Simulation summary

DFT-PBEsol predicts that Ni2CuSn (R3m) (+1% biaxial strain in the (0001) plane) has a N(E) within ~0.2 eV of EF of 0.508 states/eV per atom, a total energy per atom referenced to zero strain of 2.425 meV per atom and a mean in-plane stress σ∥ (positive = tensile) of 3.047 GPa.
DFT-PBEsol gives ZrSi2 (I4/mmm) (remark: doubtful: it includes the strain energy of another functional's geometry) a formation energy per atom of -0.49 eV atom⁻¹. Measurements on ZrSi2 (C49, Cmcm) find a formation enthalpy of -159 kJ/mol (298 K).
DFT-PBEsol predicts that LiSbS2 (R-3m, #166) (ε_[11-20] = -1%, uniaxial) has a total energy per atom referenced to zero strain of 0.628 meV per atom and an applied uniaxial stress (σ > 0 for tension) of -0.917 GPa.
DFT-PBEsol gives W2Rh2C (R-3m, #166) ((0001) in-plane biaxial strain of -2.25%, no out-of-plane cell relaxation) a nearest-neighbor distance averaged over all atoms of 2.321 Å, a minimum first-shell distance around C of 2.108 Å and a largest C–ligand distance in the first coordination shell of 2.108 Å.
DFT-PBE predicts that CuInTe2 (C2/m) has an a of 7.151 Å, a lattice constant b of 4.150 Å, a unit cell dimension c of 7.203 Å, a crystal density of 7.133 g/cc, a nearest-neighbor distance averaged over all atoms of 2.850 Å and a β (conventional cell) of 109.2 °. In experiments on CuInTe2 (chalcopyrite, I-42d), the density is 6.02 g/cm³.
DFT-HSE06 predicts that Cd2SSe (R3m, #160) has a calculated smallest direct gap of 1.710 eV.
LAK gives Ca2HfSnO6 (C2/m) (remark: doubtful) an effective mass of electrons of 0.57 m_0.
MACE-MPA-0 (machine-learned potential) gives Ca2SnSb (Amm2, #38) a mean atomic volume of 30.0 Å3/atom.
GFN1-xTB (tight binding) gives TiO2-II (Pbcn) (+1.5% biaxial strain in the (100) plane) (remark: doubtful) an effective mass of electrons of 4.47 m_0. In experiments on unstrained TiO2 (anatase, I41/amd), the electron mass is 1 m_e (single crystal).
DFT-PBE gives barium iron tantalate (Ba2FeTaO6) (P4/mmm, #123) (ε_[100] = -1.2%, uniaxial) (remark: not the ground state) a mean atomic volume of 13.8 Å3/atom.
DFT-PBEsol predicts that MgCuAl2 (Cmcm, #63) has a calculated band gap of 0.00 eV.
DFT-PBEsol predicts that HZO (HfZrO4) (P21212, #18) has a formation energy per atom of -3.54 eV atom⁻¹.
PET-MAD-S 1.6 (machine-learned potential) predicts that Pt2ZnCoO4 (P2/m, #10) (ε_biax = -1% in the (100) plane) has a mean atomic volume of 10.6 Å3/atom.
DFT-HSE06 predicts that ZnHgSSe (Pmm2, #25) (ε_biax = +1.5% in the (001) plane) has a calculated band gap of 1.10 eV.
DFT-PBEsol predicts that CaZn2PSb (Pmmm, #47) has a mean atomic volume of 22.2 Å3/atom.
DFT-r2SCAN predicts that Ba2TiZrO6 (P4/mmm, #123) (ε_[100] = +1%, uniaxial) has a total energy per atom referenced to zero strain of 1.161 meV per atom and an applied uniaxial stress (σ > 0 for tension) of 2.679 GPa.
PBE+D3(BJ) gives TiMoS4 (P-6m2, #187) a Hill shear modulus of 30.94 GPa, a Young's modulus (Voigt–Reuss–Hill average) of 78.20 GPa, a C11 of 187.1 GPa, a C12 of 59.53 GPa, a C13 of 10.49 GPa and a C33 of 58.74 GPa.
DFT-PBEsol predicts that MgSiAs2O8 (Amm2, #38) has a mean atomic volume of 11.3 Å3/atom.
PET-OMAD-S (machine-learned potential) gives WNbSiGe (Pmm2, #25) a mean atomic volume of 15.7 Å3/atom.
DFT-PBEsol gives NbCu (R-3m, #166) a N(E) within ~0.2 eV of EF of 0.855 states/eV per atom and a mean carrier speed at the Fermi energy of 5.393 10⁵ m/s.
DFT-PBE predicts that SrCaZr2O6 (Pmm2) has a mean atomic volume of 14.6 Å3/atom.
MEAM (force field) predicts that MnFe2CoNi8 (P4/mmm, #123) has a lowest ω_opt(Γ) (< 0 if imaginary) of 101.9 cm^-1.
PBE+D3(BJ) gives B2 cesium bromide (under an applied pressure of 3 GPa) an effective mass of electrons of 0.50 m_0.
DFT-PBE gives CuRh2O4 (Fd-3m, #227) (ε_biax = +1% in the (001) plane) a highest spin moment of any atom of 0.167 Bohr magnetons. Experiment gives CuRh2O4 (I41/amd) an ordered moment of 0.56 μB (for Cu, reduced by quantum fluctuations, at 4 K, by neutron diffraction, on a powder).
DFT-PBEsol predicts that Co2Cu (I4/mmm) has an a of 3.928 Å, a crystal density of 7.820 g/cc and a nearest-neighbor distance averaged over all atoms of 2.327 Å.
DFT-PBE predicts that berlinite (AlPO4) (P3121) (-2.4% biaxial strain in the (11-20) plane) has a mean atomic volume of 13.2 Å3/atom. In the lab, unstrained AlPO4 (P3121) shows a volume of 12.89 Å³/atom (diffraction).
GFN1-xTB (tight binding) predicts that carbon (C) (R-3m, #166) (ε_biax = +2% in the (0001) plane) has a mean atomic volume of 8.9 Å3/atom. Experiment gives unstrained C (Fd-3m) a volume of 5.67 Å³/atom (313 K, diffraction).
GFN1-xTB (tight binding) gives Al2PAs (P-4m2, #115) (ε_[110] = -1%, uniaxial) a mean atomic volume of 21.4 Å3/atom.
DFT-HSE06 predicts that Mg5STe4 (R3m, #160) has a calculated band gap of 2.71 eV.
DFT-PBE predicts that W3Ni (Pm-3m, #221) has a N(E) within ~0.2 eV of EF of 0.800 states/eV per atom.
LAK predicts that HfSSe (P3m1, #156) (strained +4.5% in shear between [1-100] and [11-20]) has a calculated band gap of 0.85 eV.
DFT (LDA) gives antiperovskite Co3SnC (Pm-3m, #221) (ε_biax = +1.2% in the (001) plane) a N(E) within ~0.2 eV of EF of 1.016 states/eV per atom, a spin polarization near the Fermi level of 7.24 % and a highest spin moment of any atom of 0.364 Bohr magnetons.